Simulation summary

1. AlIn<sub>5</sub>P<sub>4</sub>Sb<sub>2</sub> (Pmm2): DFT-PBEsol volume 27.3 Å³ per atom
2. AlScCs<sub>2</sub>F<sub>4</sub>Cl<sub>4</sub> (I4/mmm): SG4 volume 22.2 Å³ per atom
3. Cu<sub>2</sub>NiIr (C2/m): PET-OMat-S (machine-learned potential) volume 12.3 Å³ per atom
4. CdZn<sub>3</sub>Se<sub>4</sub> (Cm): DFT-PBEsol volume 23.7 Å³ per atom
5. Ga<sub>2</sub>NiMgCa (P4/mmm): PET-OMat-S (machine-learned potential) volume 20.4 Å³ per atom
6. GaAlCu<sub>2</sub>SSe<sub>3</sub> (P1): DFT (LDA) volume 20.0 Å³ per atom
7. Cs<sub>4</sub>Se<sub>2</sub>TeS<sub>3</sub> (P1), ordered P1 structure with 25% unlike-atom pairs: PET-MAD-S 1.6 (machine-learned potential) volume 38.4 Å³ per atom
8. Pt<sub>5</sub>Re (P-62m): DFT (r2SCAN) volume 15.2 Å³ per atom
9. VNi7 (Fm-3m): MEAM (force field) volume 11.6 Å³ per atom
10. MnFePdNi9 (P4mm): DFT-PBEsol volume 11.0 Å³ per atom
11. α-cristobalite GeO2 (P41212): DFT-PBEsol volume 14.9 Å³ per atom; vs experiment: GeO2 (P42/mnm): volume = 9.21 Å³/atom (diffraction)
12. C4H21NO6 (P21/m), at 0.5 GPa: CHGNet 0.3.0+D3(BJ) (machine-learned potential) volume 7.5 Å³ per atom; vs experiment: C4H21NO6 (P21/m) at ambient pressure: volume = 8.33 Å³/atom (150 K, diffraction)